Q: What does HSE06 give for NiLaGe₂ (space group R3̄m, #166)?
A: The volume is 19.4 Å^3/atom.

Q: What does LDA give for Ta2CoRu5 (space group I4/mmm)?
A: The volume is 13.7 Å^3/atom.

Task: estimate the MS-PBEl result for Cu₄ZrCd (space group F4̄3m, #216).
Answer: volume 14.3 Å^3/atom

Task: estimate the HSEsol+SOC result for PbCdGeO₄ (space group Pmc2₁, #26) (+0.8% isotropic strain within the (100) plane).
Answer: volume 13.6 Å^3/atom

Q: What does r2SCAN give for h-MgO (space group P6₃/mmc, #194) (-0.75% isotropic strain within the (112̄0) plane)?
A: The volume is 10.9 Å^3/atom.
As measured, unstrained MgO (Fm-3m) has a volume of 9.34 Å³/atom (diffraction).

Q: What does r2SCAN give for GaZnRu₄Sc₂ (space group P4/mmm, #123)?
A: The volume is 14.8 Å^3/atom.

Task: estimate the HSEsol result for BaPd2Ga (space group R-3m).
Answer: volume 22.9 Å^3/atom

Task: estimate the r2SCAN result for SnPb2SiO8 (space group Immm).
Answer: volume 11.9 Å^3/atom

Task: estimate the r2SCAN-L result for B2 FeCo (space group Pm3̄m, #221).
Answer: volume 11.3 Å^3/atom
Measurements on FeCo (Pm-3m) find a volume of 11.66 Å³/atom (diffraction).

Q: What does LDA give for Al₄GaPAs₄ (space group Imm2, #44) (pressure: 1.5 GPa)?
A: The volume is 21.4 Å^3/atom.

Task: estimate the BEEF-vdW result for SnSb2Te4 (space group R-3m) (-2.4% biaxial strain in the (0001) plane).
Answer: volume 34.1 Å^3/atom
As measured, unstrained SnSb2Te4 (R-3m) has a volume of 31.94 Å³/atom (diffraction).

Q: What does HSE06 give for chalcopyrite ZnGeSb₂?
A: The volume is 28.6 Å^3/atom.

Q: What does HSE06 give for Li2InAlSeS3 (space group Cm)?
A: The volume is 21.8 Å^3/atom.

Q: What does PBEsol give for InBN2 (space group P-4m2) (-0.75% biaxial strain in the (110) plane)?
A: The volume is 9.8 Å^3/atom.

Q: What does PET-OMat-S (machine-learned potential) give for Y₄AsP₂Se (space group P2/m, #10)?
A: The volume is 23.5 Å^3/atom.

Task: estimate the AM05 result for InAuLi₂ (space group F4̄3m, #216).
Answer: volume 16.9 Å^3/atom
As measured, it has a volume of 16.90 Å³/atom (diffraction).

Q: What does r2SCAN give for Ni₂Ge (space group P6₃/mmc, #194) (-2% isotropic strain within the (0001) plane)?
A: The volume is 11.2 Å^3/atom.

Q: What does HSE06 give for HfZr3Cu2 (space group P4mm)?
A: The volume is 19.4 Å^3/atom.

Q: What does HSE06 give for GaMgLiO₃ (space group Imm2, #44)?
A: The volume is 8.8 Å^3/atom.

Q: What does HSE06 give for Ag₂PtHf (space group I4/mmm, #139)?
A: The volume is 17.4 Å^3/atom.

Q: What does MACE-MPA-0 (machine-learned potential) give for CaBi2ZrO6 (space group R-3)?
A: The volume is 15.9 Å^3/atom.

Q: What does PET-OMAD-S (machine-learned potential) give for L12 Au₃Pt?
A: The volume is 16.4 Å^3/atom.

Task: estimate the HSE06 result for PdHfHg (space group P4/nmm, #129).
Answer: volume 19.4 Å^3/atom

Task: estimate the SCAN result for SiS2 (space group Pnnm).
Answer: volume 17.2 Å^3/atom
Measurements on SiS2 (I-42d) find a volume of 21.34 Å³/atom (diffraction).

Q: What does PBEsol give for Y2NO (space group R-3m)?
A: The volume is 13.9 Å^3/atom.

Q: What does AM05 give for SrRu2As2 (space group I4/mmm)?
A: The volume is 19.1 Å^3/atom.

Task: estimate the PET-OMat-S (machine-learned potential) result for ZrCoAs (space group F-43m) (-2.4% biaxial strain in the (001) plane).
Answer: volume 16.0 Å^3/atom

Task: estimate the PBEsol result for Y₈Si₅C (space group I4̄, #82) (+2.4% isotropic strain within the (001) plane).
Answer: volume 23.2 Å^3/atom

Q: What does r2SCAN+rVV10 give for Sc₂CO (space group R3̄m, #166)?
A: The volume is 13.4 Å^3/atom.

Q: What does r2SCAN+D3(BJ)-ATM give for InScOSe₂ (space group P4/nmm, #129)?
A: The volume is 20.2 Å^3/atom.

Task: estimate the LDA result for Sc2H2IBr3 (space group P3m1).
Answer: volume 19.0 Å^3/atom

Task: estimate the r2SCAN result for Zn₇CdO₈ (space group P3m1, #156).
Answer: volume 12.3 Å^3/atom